First-principles data

Task: estimate the PBE result for Co₂PtPd in Cmmm (uniaxial [001] strain of -2%).
Answer: magnetization M 1.12 μB per atom

Q: What does PBE give for TaTi₂VSi₄ in Pmmm (-3.6% (001) biaxial strain, out-of-plane dimension fixed)?
A: The electronic density of states near the Fermi level (within about 0.2 eV) is 0.522 states/eV per atom, the strain energy is 38.76 meV per atom and the ⟨σ∥⟩ (tension positive) is -12.76 GPa.

Task: estimate the HSE06 result for Si in Ia3̄.
Answer: calculated band gap 0.00 eV
As measured, Si (Ia-3) has a band gap of 0.03 eV (far-infrared transmission).

Task: estimate the PBE+D3(BJ) result for Sn4S5Se3 in Cm.
Answer: formation energy -0.47 eV atom⁻¹

Task: estimate the PBE result for AgMo₃ in R3̄m.
Answer: mean atomic volume 16.3 Å3/atom

Task: estimate the MACE-MPA-0 (machine-learned potential) result for TiGe₂TaO₆ in P4/mmm.
Answer: frequency of the lowest Γ-point optical mode (negative values denote imaginary frequencies) -200.9 cm-1

Q: What does rev-vdW-DF2 give for PF₅ in P6₃/mmc ([11̄00]–[0001] shear strain: +6.75%)?
A: The calculated minimum direct band gap is 7.010 eV.

Task: estimate the PBEsol result for Rb₂PdC₂ in P3̄m1.
Answer: frequency of the lowest Γ-point optical mode (negative values denote imaginary frequencies) 37.71 cm-1

Task: estimate the PBEsol result for ordered Mg₀.₅Cd₀.₅S₀.₅Se₀.₅ in R3m (uniaxial [0001] strain of +2.4%).
Answer: mean atomic volume 25.6 Å3/atom

Task: estimate the PET-MAD-S 1.6 (machine-learned potential) result for Cs₄SnWCl₁₂ in P4/mmm.
Answer: formation energy -1.71 eV atom⁻¹

Q: What does r2SCAN+rVV10 give for ordered GeS₀.₂₅Se₀.₇₅ in Pm?
A: The length of lattice vector a is 4.492 Å, the b is 3.758 Å, the lattice parameter c is 10.86 Å, the density is 5.070 g cm⁻³ and the mean NN distance is 2.506 Å.

Task: estimate the PBEsol result for HgRuP₂ in R3m.
Answer: electronic density of states near the Fermi level (within about 0.2 eV) 0.755 states/eV per atom and average Fermi velocity 3.905 10⁵ m/s

Task: estimate the LDA result for WTiSSe₃ in P3m1 ((0001)-plane biaxial strain: +2%).
Answer: electronic density of states near the Fermi level (within about 0.2 eV) 0.224 states/eV per atom, strain energy 10.32 meV per atom and ⟨σ∥⟩ (tension positive) 4.132 GPa

Task: estimate the LAK result for SnZnTe₂ in Pmn2₁.
Answer: calculated band gap 0.43 eV

Task: estimate the MACE-MPA-0 (machine-learned potential) result for ordered CuSn₀.₅Si₀.₅O₃ in R3.
Answer: formation energy -1.49 eV atom⁻¹

Task: estimate the SevenNet-l3i5 (machine-learned potential) result for K₂OsH₅Br in I4mm (remark: not the ground state; doubtful: it relaxed to a cell whose proportions differ from the given one's by over 8%).
Answer: formation energy -0.27 eV atom⁻¹

Task: estimate the PET-OMat-S (machine-learned potential) result for TiWIrCu in P4mm.
Answer: elastic stiffness constant C11 195.9 GPa, elastic stiffness constant C12 248.5 GPa, elastic stiffness constant C13 196.4 GPa, elastic stiffness constant C33 264.6 GPa and elastic stiffness constant C44 99.14 GPa

Q: What does PBEsol give for NaSbTe₂ in R3̄m?
A: The E − E(P3m1) is -167.4 meV per atom.

Task: estimate the SevenNet-0 (machine-learned potential) result for InBNSb in P3m1 (remark: doubtful: it relaxed to a cell whose proportions differ from the given one's by over 8%).
Answer: modulus of rigidity (Hill average) 18.63 GPa, VRH Young's modulus 50.83 GPa, elastic stiffness constant C11 84.22 GPa, elastic stiffness constant C12 53.03 GPa, elastic stiffness constant C13 42.56 GPa and elastic stiffness constant C33 120.6 GPa

Q: What does GFN1-xTB (tight binding) give for ordered Si₀.₅Ge₀.₅ in Ama2 (remark: without LO-TO splitting)?
A: The ω_max(Γ) is 430 cm-1.
Experimentally, Si0.5Ge0.5 (diamond-type random alloy, Fd-3m) has a highest zone-centre phonon of 490 cm⁻¹ (film, 300 K, Raman scattering).

Q: What does PBE0@PBE give for Al4P2AsSb in Cm (-1.5% uniaxial strain along [010])?
A: The calculated minimum direct band gap is 2.052 eV.

Q: What does PBEsol give for LaCu₂ in P6/mmm ((112̄0)-plane biaxial strain: -1%)?
A: The out-of-plane strain ε⊥ for the (112̄0) orientation is 1.039 %.

Task: estimate the PW91 result for an isolated sheet of WTe₂ (uniaxially strained in-plane by -1.6%, normal to a shortest lattice vector).
Answer: calculated band gap 1.25 eV

Task: estimate the r2SCAN result for Nb3MoO8 in Cmmm (-2% biaxial strain in the (100) plane).
Answer: electronic density of states near the Fermi level (within about 0.4 eV) 0.256 states/eV per atom, spin polarization near the Fermi level -23.42 %, highest spin moment of any atom 1.930 Bohr magnetons, strain energy 19.35 meV per atom and ⟨σ∥⟩ (tension positive) -13.23 GPa